Computed values

SeZr2 in P6_3/mmc, No. 194, (11-20)-plane biaxial strain: +1.5%; TM; atomic volume: 21.9 Å3/atom [experimental value: unstrained SeZr2 (Pnnm): volume 19.91 Å³/atom (diffraction)]
NiCu2Sn in P4/mmm; PBEsol+SOC; calculated band gap: 0.00 eV
ordered Hg0.5Cd0.5S0.5Te0.5 in R3m, No. 160; PBEsol; bulk modulus B: 48 GPa
CsCl-type potassium hydride, +2.4% (001) biaxial strain, out-of-plane dimension fixed; r2SCAN; static dielectric constant κ: 11.5
zinc cyanamide in R-3m, No. 166; r2SCAN; CBM effective mass: 0.67 m_e
Ca2O8Zr3 in C2/m, No. 12; PBEsol (remark: doubtful); hole effective mass m_h* harmonically averaged over directions: 1.953 m_e
Cs2BaCl4 in I4/mmm; PBEsol+D3(BJ); enthalpy of formation: -2.30 eV per atom
AuCoNa2O4 in Cm, No. 8, (100)-plane biaxial strain: +0.75%; OFR2; net magnetic moment μ: 0.00 μ_B/atom
ordered Sn0.25Si0.75 in Pmma, No. 51, under uniaxial strain of -3% in the [001] direction, other dimensions fixed; PBEsol; electronic DOS in a window of about ±0.2 eV centered on the Fermi energy: 0.139 states/eV per atom; energy relative to the unstrained structure: 7.823 meV per atom; uniaxial normal stress (compression negative): -3.579 GPa
lanthanum disilicide in P6_3mc, No. 186; PBEsol; ρ_ab (phonon-limited, 300 K): 24.17 μΩ·cm; phonon-induced electrical resistivity in the c direction at 300 K: 44.05 μΩ·cm; electron-phonon coupling strength λ: 0.462; electron MFP at 300 K: 5.312 nm [experimental value: LaSi2 (tetragonal, I41/amd): resistivity 236 μΩ cm]
CoCuRhTa in F-43m, No. 216; OFR2; atomic volume: 13.1 Å3/atom
Ba2CrNbOS5 in I4mm, No. 107; PBEsol+DMFT (remark: not the ground state); maximum PM-phase persistent d-shell moment: 3.083 μB; instantaneous d-shell moment (maximum over sites): 3.309 μB